First-principles data

Q: What does HSE03 give for GeSiC2 (P63mc)?
A: The calculated band gap is 2.51 eV.

Task: estimate the PET-OMat-S+D3(BJ) (machine-learned potential) result for GaAlPSb (Pmm2) (-1% equibiaxial strain in (010)) (remark: without LO-TO splitting).
Answer: highest zone-center phonon frequency 409 cm⁻¹

Task: estimate the r²SCAN result for HfZr3C3N (R3m) (+0.8% biaxial strain in the (0001) plane).
Answer: lattice constant a 3.327 Å, lattice constant c 32.14 Å, density 8.118 g/cm³, mean distance to the nearest neighbour 2.316 Å, shortest distance from N to its first shell of neighbours 2.361 Å and longest distance from N to its first shell of neighbours 2.365 Å

Q: What does HSE give for ScPbAsBr2 (P-6m2) (in the unit cell of ScPbPBr2)?
A: The calculated band gap is 1.57 eV.

Q: What does GGA-PBE give for Co (Fm-3m)?
A: The elastic constant C12 is 174.8 GPa, the elastic constant C44 is 146.1 GPa and the largest spin moment on one atom is 1.643 μB.
In experiments on Co (Fm-3m), the C12 is 160 GPa (298 K) and the C44 is 92 GPa (298 K). In experiments on Co (cubic close-packed (fcc), nanocrystalline, Fm-3m), the ordered moment is 1.8 μB (film, 21.6 nm, for Co, 300 K, SQUID magnetometry).

Q: What does r²SCAN give for CaZrPd4P4 (C2/m)?
A: The density is 7.041 g/cm³, the mean distance to the nearest neighbour is 2.433 Å, the lattice constant a is 10.70 Å, the lattice constant b is 4.007 Å, the lattice constant c is 8.087 Å and the β of the conventional cell is 112.1 °.

Q: What does SCAN give for Nb5Al2C3 (niobium aluminum carbide) (R-3m) (+2.25% equibiaxial strain in (0001))?
A: The volume is 14.3 Å³ per atom.

Task: estimate the vdW-DF-C09 result for intermetallic Mn2PdZn (P4/mmm).
Answer: net magnetic moment 0.00 μB per atom